Calculated properties

La2Ir2I (#194) by PET-OMat-S (machine-learned potential) -> frequency of the lowest Γ-point optical mode (negative values denote imaginary frequencies) 19.01 1/cm
HfZrO4 (#115) by r2SCAN meta-GGA -> formation energy -3.7 eV/atom
W3Mo5N8 (#12), uniaxial strain ε = -1% along [001] by r2SCAN meta-GGA (remark: doubtful: the cell may not be fully relaxed) -> average volume per atom 10 A^3/atom
CdGeAs4P2 (#187), pressure: 6 GPa by DFT (PBE) -> average volume per atom 18 A^3/atom
Ta3Nb3Pb2 (#155), +2.4% (0001) biaxial strain by DFT (PBE) -> average volume per atom 20 A^3/atom
LaAlO3 (#74) by DFT (PBEsol) -> energy difference ΔE with respect to the R-3c phase -0.04 meV atom⁻¹
ZrS2, 2D slab, biaxial in-plane strain ε = -1.5% by DFT-LDA -> calculated Eg^dir 1.537 eV
C3Si (#115), -1% (001) biaxial strain by RPBE -> calculated Eg^dir 1.872 eV
Ba3Sn2 (#96) by PBE+D3(BJ) -> calculated bandgap energy 0.4 eV
Ti2TaMoSe8 (#25), -2.4% (010) biaxial strain by DFT (PBEsol) -> near-Fermi-level density of states (DOS, window half-width ≈ 0.4 eV) 0.503 states/eV per atom
PbSn (#166), +3% (10-10) biaxial strain by DFT (PBE) (remark: without LO-TO splitting) -> maximum zone-center phonon frequency (no LO-TO splitting) 62 1/cm
hexagonal H2CdO2 by PBE+D3(BJ) -> low-frequency dielectric constant 8
L12 Ni3Al by DFT (PBEsol) -> formation energy -0.4 eV/atom [experiment: formation enthalpy -36.6 kcal/mol (L1_2)]
rhombohedral KNbO3 (R3m), +2% uniaxial strain along [11-20], other dimensions held by DFT (PBE) -> calculated bandgap energy 2.2 eV
PdPtNi2 (#10) by EAM (force field) -> average volume per atom 13 A^3/atom
SrAl2TaO6 (#123), pressure: 2 GPa by PET-OMat-S (machine-learned potential) -> average volume per atom 10 A^3/atom
NbMoSSe3 (P3m1) by GFN1-xTB (tight binding) -> average volume per atom 18 A^3/atom
NiAgCu2In2 (#187), pressure: 3 GPa by DFT (PBE) -> near-Fermi-level density of states (DOS, window half-width ≈ 0.2 eV) 0.319 states/eV per atom
MgAlPO5 (P21/c), +1.12% shear strain between [010] and [001] by HSE06 hybrid DFT -> calculated bandgap energy 7.0 eV
PbSiO3 (#63) by MACE-MPA-0+D3(BJ) (machine-learned potential) -> shear modulus (VRH average) 72.47 GPa, Hill-averaged Young's modulus 181.7 GPa, polycrystalline Poisson's ratio ν (Hill average) 0.253, vL (polycrystal) 5.152 km s⁻¹, transverse wave speed cT in a polycrystalline solid 2.961 km s⁻¹, θD^el 435.3 K [experiment: PbSiO3 (amorphous): Young's modulus 44.08 GPa]
SnSi7C8 (#160) by DFT (PBE) -> average volume per atom 11 A^3/atom
CO2 (P6222) by HSE03 -> calculated bandgap energy 8.2 eV
Cr2Te3 (R-3) by DFT (PBEsol) -> crystallographic density Dx 7.089 g/cm³, mean nearest-neighbour distance 2.679 Å, lattice parameter a 6.714 Å, unit cell dimension c 17.53 Å, mean bond length between the Te site and its 4 nearest neighbours 2.688 Å [experiment: Cr2Te3 (P-31c): density 7 g/cm³]
SnSSe (P3m1), P3m1 order with 20% unlike pairs by PBE+D3(BJ) -> average volume per atom 24 A^3/atom
fluorite-type MgF2, uniaxial strain ε = -2% along [110] by PET-OMAD-S (machine-learned potential) (remark: without LO-TO splitting) -> maximum zone-center phonon frequency (no LO-TO splitting) 397 1/cm [experiment: unstrained MgF2 (P42/mnm): highest zone-centre phonon 515 cm⁻¹ (polarized Raman scattering at room temperature)]
TiSn2S6 (#164) by PBE+D3(BJ) -> harmonic average of the effective mass of holes over crystal directions 0.940 m_0
Mg2GaAl3O8 (#8), uniaxial strain ε = -0.75% along [010] by DFT (PBEsol) -> average volume per atom 10 A^3/atom
CoCuAl6 (P-6m2), at 2.5 GPa by DFT (PBEsol) -> lattice parameter a 4.192 Å, unit cell dimension c 7.449 Å, crystallographic density Dx 4.166 g/cm³, mean nearest-neighbour distance 2.417 Å, mean bond length between the Co site and its 5 nearest neighbours 2.407 Å
CeZn5 (#191), +1.2% (11-20) biaxial strain by DFT (PBEsol) -> net magnetic moment μ 0.1 μB/atom
SnZnO2 (P4mm), at 4 GPa by PBE+D3(BJ) -> average volume per atom 15 A^3/atom
SrPbTi2O6 (P4/mmm) by B3LYP -> calculated bandgap energy 3.6 eV [experiment: Pb0.5Sr0.5TiO3 (alloy): optical gap 3.55 eV (film)]
Sr2InTaN4 (#12) by DFT (PBE) -> harmonic average of the effective mass of holes over crystal directions 0.474 m_0